Calculated properties

cubic perovskite PbSnO3 (Pm-3m) / GGA-PBE / mean atomic volume 13.9 Å³/atom; vs observed: PbSnO3 (Fd-3m): volume 15.39 Å³/atom (diffraction)
FeSi-type RuSi (P213) / LDA / mean atomic volume 12.7 Å³/atom
orthorhombic Fe5Co4Ni (Cmmm), +1.6% isotropic strain within the (001) plane / PET-OMat-S (machine-learned potential) / mean atomic volume 11.5 Å³/atom
monoclinic Ni3Cu3InBi (Pm), +0.5% isotropic strain within the (001) plane / LDA / mean atomic volume 13.4 Å³/atom
orthorhombic ordered Hf0.5Zr0.25Ti0.25O2 (C222), +1.5% isotropic strain within the (001) plane / GGA-PBEsol / mean atomic volume 13.5 Å³/atom
δ′-NbN (P63/mmc), started as NiAs type / GGA-PBEsol / mean atomic volume 10.6 Å³/atom; vs observed: volume 10.55 Å³/atom (diffraction)
orthorhombic AlB5N6 (Amm2), pressure: 8 GPa / GFN1-xTB (tight binding) / mean atomic volume 8.4 Å³/atom
TiRu3O8 (Immm) / GGA-PBE / mean atomic volume 10.7 Å³/atom
TaNbO5 (P2/m) / GGA-PBEsol / mean atomic volume 17.0 Å³/atom
orthorhombic Mg5Zn2Se7 (Immm) / vdW-DF-cx / mean atomic volume 20.6 Å³/atom
2H-SiC (P63mc), 12 GPa, wurtzite starting geometry / AM05 / mean atomic volume 9.9 Å³/atom; vs observed: SiC (P63mc) at ambient pressure: volume 10.34 Å³/atom (diffraction)
SiSn (P63mc), +1% uniaxial strain along [1-100] / GFN1-xTB (tight binding) / mean atomic volume 27.6 Å³/atom
Ga3SbS4 (I4/mmm), -1.5% biaxial strain in the (001) plane / r²SCAN / mean atomic volume 19.4 Å³/atom
trigonal Co2Cu (P-3m1) / MEAM (force field) / mean atomic volume 11.4 Å³/atom
tetragonal ordered InP0.5As0.5 (P-4m2) / RPBE / mean atomic volume 28.9 Å³/atom
Cr2ZrCN2 (I4mm), -1.2% biaxial strain in the (001) plane / PET-OMat-S (machine-learned potential) / mean atomic volume 10.1 Å³/atom
SnGeTe2 (Cm), -0.5% biaxial strain in the (100) plane / GGA-PBEsol / mean atomic volume 28.2 Å³/atom
Bi2O2Te (I4/mmm) / MACE-MPA-0 (machine-learned potential) / mean atomic volume 20.6 Å³/atom
hexagonal Y3Co7B2 (P63/mmc) / GGA-PBE / mean atomic volume 13.1 Å³/atom
PdNiGeSi (Pm), at 6 GPa / GGA-PBEsol / mean atomic volume 13.4 Å³/atom
rhombohedral Zr2NS (R-3m) / SevenNet-0 (machine-learned potential) / mean atomic volume 15.3 Å³/atom
monoclinic Nb3TiO8 (C2/m) / SevenNet-l3i5 (machine-learned potential) / mean atomic volume 11.9 Å³/atom
Ga3B2Sb5 (R3m) / GGA-PBEsol / mean atomic volume 24.0 Å³/atom
InGaP2 (P3m1), -1% uniaxial strain along [1-100] / GGA-PBE / mean atomic volume 23.5 Å³/atom